Simulation summary

crystal & space group & system & method & remark & result & expt. \\
\hline
Ba$_2$SnP$_2$ & Immm & - & MACE-MPA-0 (machine-learned potential) & - & Voigt–Reuss–Hill shear modulus 23.04 GPa; E$_{Hill}$ 59.12 GPa; Poisson's ratio (Hill) 0.283; speed of sound (longitudinal, polycrystalline) 3.809 km/s; speed of sound (shear waves, polycrystal) 2.096 km/s; elastic Debye temperature θ$_D$ 226.8 K & - \\
V$_3$NiN & Pm$\bar{3}$m & - & MACE-MPA-0 (machine-learned potential) & - & Voigt–Reuss–Hill shear modulus 92.38 GPa; E$_{Hill}$ 244.6 GPa; elastic stiffness constant C$_{11}$ 408.3 GPa; elastic stiffness constant C$_{12}$ 142.9 GPa; elastic stiffness constant C$_{44}$ 72.25 GPa; Poisson's ratio (Hill) 0.324 & - \\
VMn$_4$Mo$_5$ & P4/mmm & - & PET-OMat-S (machine-learned potential) & - & Voigt–Reuss–Hill shear modulus 65.59 GPa; E$_{Hill}$ 177.0 GPa; elastic stiffness constant C$_{11}$ 273.4 GPa; elastic stiffness constant C$_{12}$ 160.2 GPa; elastic stiffness constant C$_{13}$ 150.1 GPa; elastic stiffness constant C$_{33}$ 289.6 GPa & - \\
Al$_7$AsSb$_6$ & I$\bar{4}$m2 & - & PET-OMat-S (machine-learned potential) & - & Voigt–Reuss–Hill shear modulus 29.02 GPa; E$_{Hill}$ 73.13 GPa; elastic stiffness constant C$_{11}$ 94.68 GPa; elastic stiffness constant C$_{12}$ 20.13 GPa; elastic stiffness constant C$_{13}$ 37.52 GPa; elastic stiffness constant C$_{33}$ 77.06 GPa & - \\
Ba$_2$PtHgN & P4/mmm & - & MACE-MPA-0 (machine-learned potential) & - & Voigt–Reuss–Hill shear modulus 19.79 GPa; E$_{Hill}$ 51.77 GPa; elastic stiffness constant C$_{11}$ 70.33 GPa; elastic stiffness constant C$_{12}$ 18.17 GPa; elastic stiffness constant C$_{13}$ 27.97 GPa; elastic stiffness constant C$_{33}$ 140.1 GPa & - \\
Mg2Zn2S3Te & R3m & - & SevenNet-l3i5 (machine-learned potential) & - & Voigt–Reuss–Hill shear modulus 15.87 GPa; E$_{Hill}$ 43.12 GPa; elastic stiffness constant C$_{11}$ 75.38 GPa; elastic stiffness constant C$_{12}$ 38.42 GPa; elastic stiffness constant C$_{13}$ 34.34 GPa; elastic stiffness constant C$_{33}$ 93.69 GPa & - \\
Rb$_2$NbSeCl$_5$ & I4mm & - & PET-MAD-S 1.6 (machine-learned potential) & - & Voigt–Reuss–Hill shear modulus 7.74 GPa; E$_{Hill}$ 19.78 GPa; elastic stiffness constant C$_{11}$ 27.80 GPa; elastic stiffness constant C$_{12}$ 5.89 GPa; elastic stiffness constant C$_{13}$ 11.46 GPa; elastic stiffness constant C$_{33}$ 20.65 GPa & - \\
RbYbBr3 & Pm-3m & - & r2SCAN & 4f levels left out & Voigt–Reuss–Hill shear modulus 13.78 GPa; E$_{Hill}$ 35.04 GPa; elastic stiffness constant C$_{11}$ 59.21 GPa; elastic stiffness constant C$_{12}$ 8.81 GPa; elastic stiffness constant C$_{44}$ 8.97 GPa & - \\
CrV2ZnN & P4/mmm & on the lattice of CrFe2ZnN & SevenNet-0 (machine-learned potential) & - & Voigt–Reuss–Hill shear modulus 62.52 GPa; E$_{Hill}$ 177.1 GPa; elastic stiffness constant C$_{11}$ 637.4 GPa; elastic stiffness constant C$_{12}$ 328.4 GPa; elastic stiffness constant C$_{13}$ 230.7 GPa; elastic stiffness constant C$_{33}$ 424.6 GPa & - \\
Ba$_2$PtO$_2$F$_2$ & I4/mmm & - & SevenNet-l3i5 (machine-learned potential) & - & Voigt–Reuss–Hill shear modulus 34.97 GPa; E$_{Hill}$ 92.04 GPa; elastic stiffness constant C$_{11}$ 152.9 GPa; elastic stiffness constant C$_{12}$ 90.72 GPa; elastic stiffness constant C$_{13}$ 45.00 GPa; elastic stiffness constant C$_{33}$ 110.2 GPa & - \\
Co$_2$MnGa & Pm$\bar{3}$m & - & PET-OMat-S (machine-learned potential) & - & Voigt–Reuss–Hill shear modulus 83.45 GPa; E$_{Hill}$ 216.4 GPa; highest zone-center phonon frequency of the computed cell 291.5 1/cm; energy per atom referenced to the Fm$\bar{3}$m atomic arrangement 43.95 meV per atom; Poisson's ratio (Hill) 0.297; speed of sound (longitudinal, polycrystalline) 5.795 km/s & - \\
Ti$_3$Ru$_4$Ge$_4$ & Immm & - & PET-OMAD-S (machine-learned potential) & - & Voigt–Reuss–Hill shear modulus 64.43 GPa; E$_{Hill}$ 173.1 GPa; Poisson's ratio (Hill) 0.343; speed of sound (longitudinal, polycrystalline) 5.691 km/s; speed of sound (shear waves, polycrystal) 2.780 km/s; elastic Debye temperature θ$_D$ 375.5 K & - \\
SrIrFe & Imma & - & SevenNet-0 (machine-learned potential) & - & Voigt–Reuss–Hill shear modulus 27.36 GPa; E$_{Hill}$ 73.12 GPa; Poisson's ratio (Hill) 0.336; speed of sound (longitudinal, polycrystalline) 3.353 km/s; speed of sound (shear waves, polycrystal) 1.665 km/s; elastic Debye temperature θ$_D$ 209.1 K & - \\
ZrP$_2$O$_6$H$_2$ & P$\bar{3}$m1 & keeping the ZrP$_2$O$_6$F$_2$ lattice & SevenNet-0+D3(BJ) (machine-learned potential) & - & Voigt–Reuss–Hill shear modulus 22.58 GPa; E$_{Hill}$ 55.48 GPa; elastic stiffness constant C$_{11}$ 142.8 GPa; elastic stiffness constant C$_{12}$ 52.44 GPa; elastic stiffness constant C$_{13}$ 9.50 GPa; elastic stiffness constant C$_{33}$ 19.29 GPa & - \\
GaIn$_4$AsBi$_4$ & R3m & - & PET-OMat-S (machine-learned potential) & - & Voigt–Reuss–Hill shear modulus 13.90 GPa; E$_{Hill}$ 36.43 GPa; elastic stiffness constant C$_{11}$ 52.56 GPa; elastic stiffness constant C$_{12}$ 25.92 GPa; elastic stiffness constant C$_{13}$ 16.76 GPa; elastic stiffness constant C$_{33}$ 64.48 GPa & - \\
C$_6$Cl$_6$ & P2$_1$/c & - & rVV10 & - & Voigt–Reuss–Hill shear modulus 6.59 GPa; E$_{Hill}$ 17.22 GPa; Poisson's ratio (Hill) 0.306 & - \\
zinc-blende ZnSe & F-43m & - & Stillinger-Weber (force field) & - & Voigt–Reuss–Hill shear modulus 26.91 GPa; E$_{Hill}$ 70.61 GPa; elastic stiffness constant C$_{11}$ 92.64 GPa; elastic stiffness constant C$_{12}$ 47.45 GPa; elastic stiffness constant C$_{44}$ 30.25 GPa; Poisson's ratio (Hill) 0.312 & shear modulus 29.1 GPa, Young's modulus 67.2 GPa (polycrystal, 298 K, chemical vapour deposited), C11 81 GPa (cubic ZnS structure), C12 48.8 GPa (298 K), C44 44 GPa (cubic, 293 K), Poisson's ratio 0.28 (zinc blende) \\
Ca$_2$MgTe$_3$ & Immm & - & PET-OMAD-S (machine-learned potential) & - & Voigt–Reuss–Hill shear modulus 26.99 GPa; E$_{Hill}$ 66.66 GPa; Poisson's ratio (Hill) 0.235; speed of sound (longitudinal, polycrystalline) 4.112 km/s; speed of sound (shear waves, polycrystal) 2.420 km/s; elastic Debye temperature θ$_D$ 259.1 K & - \\
In$_7$N$_3$P$_3$As & Imm2 & - & PET-OMAD-S (machine-learned potential) & - & Voigt–Reuss–Hill shear modulus 33.68 GPa; E$_{Hill}$ 89.24 GPa; Poisson's ratio (Hill) 0.325; Vickers hardness (empirical model) 5.086 GPa; speed of sound (longitudinal, polycrystalline) 4.761 km/s; speed of sound (shear waves, polycrystal) 2.426 km/s & - \\
MgMn$_3$Se$_2$Te$_2$ & P3m1 & - & PET-OMat-S (machine-learned potential) & - & Voigt–Reuss–Hill shear modulus 12.38 GPa; E$_{Hill}$ 33.83 GPa; elastic stiffness constant C$_{11}$ 60.23 GPa; elastic stiffness constant C$_{12}$ 35.29 GPa; elastic stiffness constant C$_{13}$ 31.58 GPa; elastic stiffness constant C$_{33}$ 61.46 GPa & - \\
MnVO$_4$ & Cmmm & - & PET-OMat-S (machine-learned potential) & - & Voigt–Reuss–Hill shear modulus 92.66 GPa; E$_{Hill}$ 241.3 GPa; Poisson's ratio (Hill) 0.302; speed of sound (longitudinal, polycrystalline) 8.351 km/s; speed of sound (shear waves, polycrystal) 4.448 km/s; elastic Debye temperature θ$_D$ 685.9 K & - \\
ZnAl$_2$SiN$_4$ & I$\bar{4}$2m & keeping the ZnAl$_2$GeN$_4$ lattice & PET-MAD-S 1.6 (machine-learned potential) & - & Voigt–Reuss–Hill shear modulus 124.4 GPa; E$_{Hill}$ 298.7 GPa; elastic stiffness constant C$_{11}$ 267.4 GPa; elastic stiffness constant C$_{12}$ 113.4 GPa; elastic stiffness constant C$_{13}$ 115.4 GPa; elastic stiffness constant C$_{33}$ 271.9 GPa & - \\
Zr$_4$ZnCdC & P$\bar{1}$ & - & MACE-MPA-0 (machine-learned potential) & - & Voigt–Reuss–Hill shear modulus 42.68 GPa; E$_{Hill}$ 111.4 GPa; Poisson's ratio (Hill) 0.306; speed of sound (longitudinal, polycrystalline) 4.706 km/s; speed of sound (shear waves, polycrystal) 2.490 km/s; elastic Debye temperature θ$_D$ 309.9 K & - \\
Pb$_7$S$_6$Te & R$\bar{3}$m & - & PET-MAD-S 1.6 (machine-learned potential) & - & Voigt–Reuss–Hill shear modulus 25.89 GPa; E$_{Hill}$ 66.84 GPa; elastic stiffness constant C$_{11}$ 86.30 GPa; elastic stiffness constant C$_{12}$ 30.70 GPa; elastic stiffness constant C$_{13}$ 42.90 GPa; elastic stiffness constant C$_{33}$ 73.91 GPa & - \\